Computed values

| compound | symmetry | system | theory | remark | result | measured |
|---|---|---|---|---|---|---|
| In$_{3}$Al$_{2}$P$_{4}$Sb | P1 | - | DFT (PBEsol) | - | theoretical largest gap near E$_{F}$ 0.356 eV; theoretical E$_{LUMO}$ − E$_{HOMO}$ 0.356 eV | - |
| CsLaS$_{2}$ | R-3m | neutral $\mathrm{V_{La}}$, under +2% of biaxial strain in the (0001) plane (on the ordered crystal's own axes), 28-atom cell | r2SCAN meta-GGA | - | theoretical largest gap near E$_{F}$ 2.874 eV; theoretical E$_{LUMO}$ − E$_{HOMO}$ 0.028 eV | - |
| Mo$_{4}$Se$_{7}$Te | Pm | - | HSE06@PBE | - | theoretical largest gap near E$_{F}$ 1.125 eV; theoretical E$_{LUMO}$ − E$_{HOMO}$ 1.125 eV | - |
| CeOS | P3m1 | neutral Ce vacancy (4-fold site), 36-atom cell | PBE0 | - | theoretical largest gap near E$_{F}$ 1.758 eV; theoretical E$_{LUMO}$ − E$_{HOMO}$ 1.758 eV | - |
| delafossite silver gallate | R-3m | - | r2SCAN+rVV10 | - | theoretical largest gap near E$_{F}$ 1.043 eV; theoretical E$_{LUMO}$ − E$_{HOMO}$ 1.043 eV | band gap 2.5 eV (3-layer polytype, powder, diffuse reflectance) |
| Ga$_{2}$TeSe | P6$_{3}$mc | - | revPBE+D3(BJ) | - | theoretical largest gap near E$_{F}$ 0.483 eV; theoretical E$_{LUMO}$ − E$_{HOMO}$ 0.483 eV | GaTe0.5Se0.5 (alloy, monoclinic, C2/m): band gap 1.8 eV (nanostructure, photoluminescence) |
| Pb2AlNbO6 | P4/mmm | - | rSCAN | - | theoretical largest gap near E$_{F}$ 1.112 eV; theoretical E$_{LUMO}$ − E$_{HOMO}$ 1.112 eV | - |
| Zn$_{2}$SSe | C222 | under +0.75% of biaxial strain in the (110) plane ({100} on the underlying cubic axes) | HSE06@PBE | - | theoretical largest gap near E$_{F}$ 2.442 eV; theoretical E$_{LUMO}$ − E$_{HOMO}$ 2.442 eV | - |
| Si$_{3}$Ge$_{3}$N$_{8}$ | Pm | $\mathrm{C_{N}}$ (site 5 of 8), 6.25% C | PBE0@PBE | doubtful | theoretical largest gap near E$_{F}$ 2.564 eV | - |
| MoSeTe | P-6m2 | neutral $\mathrm{Te_{Mo}}$ (next to 6 Se), 24-atom cell | rev-vdW-DF2 | - | theoretical largest gap near E$_{F}$ 0.314 eV; theoretical E$_{LUMO}$ − E$_{HOMO}$ 0.048 eV | - |
| Cd6SSe5 | Cm | neutral Cd vacancy (site 5 of 6), 24-atom cell | PBE+D3(BJ) | - | theoretical largest gap near E$_{F}$ 0.728 eV; theoretical E$_{LUMO}$ − E$_{HOMO}$ 0.000 eV | - |
| 2H-carborundum | - | $\mathrm{N_{C}}$, 12.5% N | r2SCAN meta-GGA | - | theoretical largest gap near E$_{F}$ 2.599 eV; theoretical E$_{LUMO}$ − E$_{HOMO}$ 0.000 eV | undoped SiC (2H, P63mc): band gap 3.2 eV |